DFT results

When ordered PdTeSe0.5S0.5 (P3m1) is calculated with PBE+D3(BJ), the atomic volume is 20.6 Å³/atom. When CoPt3GeSi3 (Pm) is calculated with vdW-DF-cx, the calculated bandgap is 0.00 eV. When tetragonal PbTiO3 (P4mm) (P = 16 GPa) is calculated with PET-MAD-S 1.6 (machine-learned potential), the atomic volume is 11.4 Å³/atom. Measurements on PbTiO3 (P4mm) at ambient pressure find a volume of 12.63 Å³/atom (diffraction). When ordered In0.25Ga0.25Al0.5P (P3m1) is calculated with PBEsol (remark: without LO-TO splitting), the maximum zone-center phonon frequency (no LO-TO splitting) is 452 cm-1. When β-GaSe (P63/mmc) is calculated with PET-MAD-S 1.6+D3(BJ) (machine-learned potential), the lowest q = 0 optical phonon frequency ν_opt (minus sign if imaginary) is 18.51 cm-1. When ordered Si0.25Ge0.75 (P-4m2) is calculated with r2SCAN (remark: without LO-TO splitting), the maximum zone-center phonon frequency (no LO-TO splitting) is 405 cm-1. We ran vdW-DF-cx on NaTaS3 (sodium tantalum sulfide) (R3c) and found that its calculated smallest direct gap is 0.900 eV. When a 2D form of ZrNBr (+2% in-plane biaxial strain) is calculated with r2SCAN+rVV10, the calculated bandgap is 2.05 eV.